Compound & Symmetry & System & measured & Method & Remark & Result \\
\hline
Co3NiSi4 & R3 & -4.5% uniaxial strain along [1-100] & - & PBEsol & - & c 7.752 Å; crystallographic density D_x 6.899 g/cc; avg. NN distance r_NN 2.273 Å; shortest center-to-vertex distance in the Si coordination polyhedron 2.231 Å; d_max from Si to its first coordination shell 2.801 Å; mean strain normal to the load axis 1.381 % \\
PX-phase TiPbO3 & - & under uniaxial strain of +1% in the [110] direction & unstrained TiPbO3 (I4/m): a = 12.385, c = 3.82 Å (293 K, synchrotron powder diffraction); unstrained TiPbO3 (tetragonal, P4mm): density = 7.999 g/cm³ (single crystal) & PBE & - & c 3.790 Å; crystallographic density D_x 6.546 g/cc; avg. NN distance r_NN 1.931 Å; shortest center-to-vertex distance in the Pb coordination polyhedron 2.259 Å; d_max from Pb to its first coordination shell 2.620 Å; mean strain normal to the load axis -0.147 % \\
KAsCO & R3m & - & - & PBEsol & doubtful & c 15.80 Å \\
InSc3O6 & Cm & - & - & PBEsol & doubtful & c 6.762 Å; β (conventional cell) 106.8 ° \\